Computed values

Within HSE, HgCd5Te6 in C2 is found to have a closest atom–atom distance of 2.840 Å.
Within r²SCAN, a neutral Ag-on-Al antisite in YAuAgAl in F-43m (32-atom cell) is found to have an average outward relaxation of the first-neighbor shell around the defect of 0.069 Å and a largest displacement magnitude among host-lattice atoms of 0.086 Å.
Within PBEsol+D3(BJ), Ag3K3As2 in R-3m (remark: doubtful: it includes the strain energy of another functional's geometry) is found to have an enthalpy of formation of -0.27 eV/atom.
Zn_Mg (4-fold site) in low-pressure Mg3BN3 (4.17% Zn substitution) was studied in RS-DDH, where its calculated largest energy gap near the Fermi level equals 3.334 eV and its calculated energy separation between the highest filled and lowest empty states equals 3.334 eV.
Within PET-OMAD-S (machine-learned potential), AlGa2Te4 in I-42m is found to have a compression modulus of 23 GPa.
Within GGA-PBEsol, the (100) surface of U2Ni2In in P4/mbm (3.7 Å film) is found to have an E_surf of 1.73 J/m².
The (100) facet of CdPb4Te5 in C2/m (11.6 Å thin film) was studied in GGA-PBEsol, where its ionisation energy equals 4.39 eV.
A sheet of Pd2Te2SeS in P3m1 (2 layers) was studied in r²SCAN (remark: doubtful), where its work function equals 6.14 eV.
TaTi3Ru4Ni4Pt4 in Immm was studied in MACE-MPA-0 (machine-learned potential), where its S-wave velocity of the polycrystalline material equals 2.974 km/s and its elastic Debye temperature θD equals 409.8 K.
Within MS1, the (11-20) surface of MgHfAs2 in R-3m (7.6 Å film) is found to have an ionisation energy of 4.53 eV.
AlSc6N7 in R-3m was studied in HSE, where its enthalpy of formation equals -1.95 eV/atom.
A neutral Si vacancy (site 3 of 6) in SnSi3C2Ge2 in Pm (32-atom cell) was studied in DFT-LDA, where its density of states N(E) averaged over approximately EF ± 0.4 eV equals 0.170 states/eV per atom.
Within rVV10, Mn3NbTiHf in I4/mmm (remark: doubtful: it includes the strain energy of another functional's geometry) is found to have an enthalpy of formation of -0.18 eV/atom.
The (100) facet of RhPtLaGe2 in P4/nmm (8.5 Å thin film) was studied in HSE, where its calculated E_gap equals 0.00 eV.
The (110) facet of Au4Mn3 in I4/mmm (4.7 Å thin film) was studied in GGA-PBEsol (remark: not the ground state), where its nearest-neighbor distance averaged over all atoms equals 2.676 Å, its film thickness (nucleus to nucleus) equals 2.639 Å and its closest atom–atom distance equals 2.642 Å.
As measured, MgSiP2 (I-42d) has a volume of 20.65 Å³/atom (diffraction). Within r²SCAN+D3(BJ), chalcopyrite MgSiP2 is found to have a volume of 20.5 Å³/atom.
Neutral V_Al (10-fold site) in Al9Co2Y3 in Immm (28-atom cell, chemical potentials of the pure elements) was studied in rev-vdW-DF2 (remark: doubtful: it includes the strain energy of another functional's geometry), where its E_form equals 1.76 eV.
Fe3MnNi4 in I4/mmm was studied in GGA-PBEsol, where its volume equals 10.8 Å³/atom.
ordered Ba0.5Ca0.5ZnSn in C2/m was studied in PET-OMat-S (machine-learned potential), where its volume equals 28.0 Å³/atom.
SnPd2Ti in I4/mmm was studied in PET-OMat-S (machine-learned potential), where its G_VRH equals 25.75 GPa, its isotropic Young's modulus in the Voigt–Reuss–Hill (VRH) scheme equals 72.81 GPa, its single-crystal elastic constant C11 equals 194.1 GPa, its single-crystal elastic constant C12 equals 89.22 GPa, its single-crystal elastic constant C13 equals 136.8 GPa and its single-crystal elastic constant C33 equals 155.2 GPa.
Within r²SCAN, Sc5Se4S in Immm is found to have an enthalpy of formation of -1.88 eV/atom.
Within r²SCAN, Li_Cu in Al3CuRh4 in Pmmm (1 out of 4) is found to have a substitutional energy of -0.57 eV.
The (100) facet of ZnSeF in C2 (17.0 Å thin film) was studied in GGA-PBEsol, where its calculated minimum direct band gap equals 0.963 eV.
Within r²SCAN, neutral V_Pt (site 2 of 3) in ZnCu6Pt5 in Immm (cell size N_atoms = 36) (remark: doubtful: the average over energy may be far from the value at the Fermi level itself, and can even change the other way) is found to have a density of states N(E) averaged over approximately EF ± 0.4 eV of 0.547 states/eV per atom.